According to HISS+SOC, the (11-20) surface of MgCdSTe (space group R3m) (8.6 Å film) has a computed smallest direct gap of 2.707 eV.

According to DFT (r2SCAN), the (010) facet of Sr4BiBr5 (space group #12) (thickness t = 9.2 Å) has a computed smallest direct gap of 1.244 eV.

At the hybrid DFT (HSE06) level, the (110) surface of AgBO2 (space group I-42d) (4.9 Å film) shows a computed smallest direct gap of 3.348 eV.

At the hybrid DFT (HSE06) level, a freestanding sheet of Sn2InSbTe5 (space group #4) (2 monolayers) shows a computed smallest direct gap of 1.205 eV.

At the hybrid DFT (HSE06) level, the (110) facet of cubic barium calcium tungstate (thickness t = 8.9 Å) shows a computed smallest direct gap of 3.748 eV. In experiments on bulk Ba2CaWO6 (I4/m), the band gap is 3.6 eV (powder, diffuse reflectance).

At the HISS level, the (10-11) surface of MgBe2N2 (space group P-3m1) (6.8 Å film) shows a computed smallest direct gap of 4.205 eV.

According to hybrid DFT (HSE06), the (100) facet of NaHgPS4 (space group #82) (thickness t = 15.9 Å) (remark: doubtful: the cells may differ in a second way, such as a distortion that only some of them made, so their differences needn't come from the stated change) has a computed smallest direct gap of 3.434 eV.

At the hybrid DFT (HSE06) level, the (010) facet of ordered In0.8Al0.2P0.8Sb0.2 (space group #44) (thickness t = 8.4 Å) shows a computed smallest direct gap of 1.276 eV.

At the DFT (r2SCAN) level, the (100) surface of Pb3O4 (space group Pbam) (13.6 Å film) shows a computed smallest direct gap of 1.831 eV.

According to HISS, a freestanding sheet of Sr2CaI6 (space group #12) (1-layer slab) has a computed smallest direct gap of 5.704 eV.

According to hybrid DFT (HSE06), the (10-10) facet of NaLuO2 (space group #166) (thickness t = 9.5 Å) has a computed smallest direct gap of 1.513 eV.

At the HISS level, the (100) surface of GaAl4As3Sb2 (space group I-4m2) (6.2 Å film) shows a computed smallest direct gap of 1.022 eV.

At the DFT (r2SCAN) level, the (11-20) facet of ZnInAsSe (space group #160) (thickness t = 8.3 Å) shows a computed smallest direct gap of 1.657 eV.

At the DFT-PBEsol level, lanthanum sesquiselenide (La2Se3) (space group #11) shows a computed smallest direct gap of 0.654 eV. As measured, La2Se3 (I-43d) has a band gap of 2.3 eV.

At the PBEsol+D3(BJ) level, the (100) surface of CaO2 (space group Pna21) (7.0 Å film) shows a computed smallest direct gap of 2.876 eV.

According to optB88-vdW, the (11-20) surface of CaLaAsSe (space group R3m) (8.6 Å film) has a computed smallest direct gap of 1.080 eV.

According to hybrid DFT (HSE06), Ra2ZnBi2 (space group #72) has a computed smallest direct gap of 0.884 eV and a directionally averaged hole effective mass (harmonic mean) of 0.164 m_0.

According to WC, the (010) facet of CuHgInTe3 (space group #8) (thickness t = 11.1 Å) has a computed smallest direct gap of 0.548 eV.

According to HISS+SOC, a freestanding sheet of Cd2SnBr6 (space group #12) (1-layer slab) has a computed smallest direct gap of 4.116 eV.

According to BLYP, the (11-20) facet of MgBe2P2 (space group #164) (thickness t = 7.3 Å) has a computed smallest direct gap of 1.470 eV.

According to DFT-PBEsol, the (100) facet of Ag2S3 (space group #43) (thickness t = 15.0 Å) has a computed smallest direct gap of 0.902 eV.

At the HISS+SOC level, the (010) facet of tellurium (Te) (space group #19) (thickness t = 12.7 Å) shows a computed smallest direct gap of 1.009 eV. In the lab, bulk Te (P3121) shows a band gap of 0.34 eV (300 K).

At the optB88-vdW level, a (11-20)-oriented film of ordered Mg0.25Zn0.75Te (~11 Å thick, outermost Te replaced by Se) shows a computed smallest direct gap of 2.177 eV.

According to GAM, the (110) facet of Fr2Se (space group #225) (thickness t = 11.9 Å) has a computed smallest direct gap of 0.815 eV.